Simulation summary

VSn2S5Se [P3m1]
functional: DFT-LDA
average DOS within approximately ±0.2 eV of the Fermi level: 0.303 states/eV per atom
spin polarization near the Fermi level: 89.06 %
largest local magnetic moment (spin contribution): 1.123 μB

ordered Ta₀.₅Nb₀.₅Pd₂ [C2/m]
functional: rVV10
remark: doubtful: it includes the strain energy of another functional's geometry
energy of mixing ΔE_mix (reference states: TaPd₂ and NbPd₂, both in space group Immm): 0.225 meV atom⁻¹

TiY₃O [Pm-3m]
functional: DFT-LDA
remark: doubtful
mean atomic volume: 20.2 A^3/atom

Mo [Im-3m]
functional: revTPSS
average DOS within approximately ±0.4 eV of the Fermi level: 0.652 states/eV per atom
direction-averaged Drude plasma frequency: 8.631 eV
orientation-averaged ρλ product: 6.086 10⁻¹⁶ Ω m²
experimental value: plasma energy = 5.78 eV (from infrared Drude fit, optical); Mo (Im-3m): product of resistivity and mean free path = 7.7 10⁻¹⁶ Ω m² (film, 295 K, by Fuchs' model, Fuchs-Sondheimer fit of resistivity against thickness)

L12 AgPt₃ [Pm-3m], +0.8% biaxial strain in the (001) plane
functional: r²SCAN
calculated density: 18.33 g cm⁻³
mean NN distance: 2.802 Å
minimum first-shell coordination distance d_min of Ag: 2.802 Å
longest Ag–X distance (X = first-shell neighbor): 2.829 Å
relative change in the (001) interplanar spacing: -1.129 %

Nb₅TaN₆ [R32]
functional: r²SCAN
lattice parameter a: 5.110 Å
c lattice constant: 17.27 Å
calculated density: 9.306 g cm⁻³
mean NN distance: 2.221 Å

Al₂InN₃ [P3m1], -1% uniaxial strain along [0001]
functional: HSE
theoretical smallest valence-to-conduction band gap at the same k-point: 2.414 eV

Cs2SrCaCl6 [Fm-3m]
functional: HSE
formation energy: -2.43 eV atom⁻¹

Sr₂P₂O₇ [C2/m]
functional: MACE-MPA-0 (machine-learned potential)
softest optical mode frequency at q = 0 (negative if unstable): 58.94 1/cm

La5SbP4 [Immm]
functional: HSE
average DOS within approximately ±0.2 eV of the Fermi level: 0.049 states/eV per atom

half-Heusler PtYSb
functional: PBEsol0
theoretical electronic band gap: 1.62 eV
experimental value: band gap = 0.16 eV (high-temperature resistivity)

BeCsAs [C2/m]
functional: HSE
theoretical smallest valence-to-conduction band gap at the same k-point: 2.369 eV

Ga₂Ba₂O₅ [Imma]
functional: GGA-PBEsol
calculated density: 6.402 g cm⁻³
mean NN distance: 2.073 Å
lattice parameter a: 5.745 Å
lattice parameter b: 15.26 Å
c lattice constant: 5.849 Å
average distance from the Ga site to its first coordination shell: 1.984 Å

ordered Sc₀.₅In₀.₂₅Al₀.₂₅N [Pm], +1.5% biaxial strain in the (010) plane
functional: r²SCAN
longest In–X distance (X = first-shell neighbor): 2.233 Å
relative change in the (010) interplanar spacing: -1.345 %

Au₂Ta [P6/mmm]
functional: GGA-PBEsol
mean atomic volume: 16.8 A^3/atom

RbVOBr2Cl2 [C2]
functional: GGA-PBEsol
calculated density: 3.300 g cm⁻³
mean NN distance: 2.267 Å
c lattice constant: 7.068 Å
conventional unit-cell parameter β: 104.9 °
nearest-neighbor distance averaged over Br atoms: 2.412 Å
nearest-neighbor distance averaged over Cl atoms: 2.274 Å

PtZnMoTa [Pmmm]
functional: MACE-MPA-0 (machine-learned potential)
mean atomic volume: 15.5 A^3/atom

ordered Al₀.₂₅In₀.₇₅P [P-43m], -2% uniaxial strain along [111]
functional: GGA-PBEsol
remark: without LO-TO splitting
ω_max(Γ): 407 1/cm

Mg₄CsP₂As [P4/mmm]
functional: SevenNet-0+D3(BJ) (machine-learned potential)
K_0: 22 GPa

wurtzite InN, -2.4% uniaxial strain along [11-20]
functional: HSE
theoretical smallest valence-to-conduction band gap at the same k-point: 0.669 eV
energy difference ΔE with respect to the unstrained lattice: 4.572 meV atom⁻¹
uniaxial stress (tension positive): -4.345 GPa
experimental value: unstrained InN (P63mc): band gap = 0.7 eV (photoluminescence)

MoN2 [P63/mmc], +2.4% uniaxial strain along [11-20], other dimensions held
functional: GGA-PBEsol
energy difference ΔE with respect to the unstrained lattice: 8.381 meV atom⁻¹
uniaxial stress (tension positive): 12.08 GPa

LaCaS₂ [P4/mmm]
functional: PET-MAD-S 1.6 (machine-learned potential)
elastic stiffness c44: 28.58 GPa
ν_VRH: 0.273
longitudinal acoustic velocity (polycrystalline average): 5.599 km/s
v_t (polycrystal): 3.127 km/s
θ_D^el: 356.6 K

CdBeGe₂As₄ [I-4]
functional: HSE
theoretical smallest valence-to-conduction band gap at the same k-point: 1.106 eV

HfSe₃ [P2₁/m]
functional: DFT-LDA
remark: doubtful: it includes the strain energy of another functional's geometry
formation energy: -1.03 eV atom⁻¹